At the GGA-PBEsol level, CaH12O6Br2 [P321] (ε_[0001] = -0.5%, uniaxial) shows a lattice constant a of 8.010 Å, a unit-cell parameter c of 3.901 Å, a volumetric mass density of 2.359 g/cm3, an average distance from each atom to its closest neighbor of 1.183 Å, a shortest bond length from Ca to its first coordination sphere of 2.427 Å and a distance from Ca to its farthest first-shell neighbor of 2.556 Å. Measurements on unstrained CaH12O6Br2 (P321) find a = 8.164, c = 4.016 Å (single crystal, X-ray diffraction) and a density of 2.29 g/cm³ (298 K).

According to PET-OMAD-S (machine-learned potential), TiZrBa2O6 [Fm-3m] (ε_[001] = +1%, uniaxial) has an atomic volume of 13.6 Å³/atom.

At the SCAN level, TaNbC2 [P-6m2] (+2.4% biaxial strain in the (11-20) plane) shows a DOS within ~0.2 eV of EF of 0.838 states/eV per atom and a mean magnitude of the group velocity on the Fermi surface of 3.378 10⁵ m/s.

According to r²SCAN, Ni3PtGeSi3 [Pm] (remark: doubtful: it includes the strain energy of another functional's geometry) has a formation energy of -0.46 eV/atom.

At the SevenNet-0+D3(BJ) (machine-learned potential) level, Ba3HfZr2O9 [P4/mmm] shows a formation energy of -3.41 eV/atom.

At the PET-OMAD-S (machine-learned potential) level, Hg2BaPAs [P4mm] shows an atomic volume of 29.4 Å³/atom.

According to GGA-PBEsol, CdSnO3 [C2/m] has a lattice constant a of 13.93 Å, a cell parameter along the b axis of 3.290 Å, a unit-cell parameter c of 6.318 Å, a volumetric mass density of 6.637 g/cm3, an average distance from each atom to its closest neighbor of 2.050 Å and a ∠(a, c) of the conventional cell of 105.3 degrees. Experimentally, CdSnO3 (perovskite type, Pnma) has a density of 7.615 g/cm³ (X-ray cell volume).

According to GGA-PBE, FeSi-type ruthenium monosilicide (+0.75% biaxial strain parallel to (110)) has a strain energy of 1.835 meV/atom and a mean biaxial stress (tension positive) of 2.921 GPa.

At the GGA-PBE level, CoNi2Cu3Sn2 [Pm] (+3% uniaxial strain along [100], other dimensions held) shows a calculated Eg of 0.00 eV.

According to PET-MAD-S 1.6 (machine-learned potential), chalcopyrite AgAlSe2 [I-42d] (-1.5% biaxial strain in the (110) plane) (remark: without LO-TO splitting) has a top zone-centre optical mode of 364 cm^-1.

At the GGA-PBEsol level, SnTiBa2O6 [Pmm2] (remark: doubtful) shows a reciprocal of the direction-averaged inverse hole effective mass of 1.066 m_0.

According to GGA-PBEsol, MnScSr2O5F [Pmmm] (remark: not the ground state) has a formation energy of -2.89 eV/atom.

At the r²SCAN+D3(BJ) level, AlB3N4 [Imm2] (at 4.5 gigapascals) (remark: doubtful) shows a reciprocal of the direction-averaged inverse hole effective mass of 1.089 m_0.

At the PET-OMat-S (machine-learned potential) level, In2MnO4 [Fd-3m] shows an atomic volume of 13.8 Å³/atom.

According to MACE-MPA-0 (machine-learned potential), buetschliite (CaK2C2O6) (-2% biaxial strain parallel to (10-10)) has an atomic volume of 14.2 Å³/atom. In experiments on unstrained CaK2C2O6 (R-3m), the volume is 13.83 Å³/atom (diffraction).

According to GGA-PBE, Co3Mn [R-3m] (-0.5% biaxial strain parallel to (0001)) has a net spin moment of 1.99 μB/atom. In the lab, unstrained Co0.75Mn0.25 (alloy, Fm-3m) shows a saturation moment per atom of 0.5 μB (magnetisation).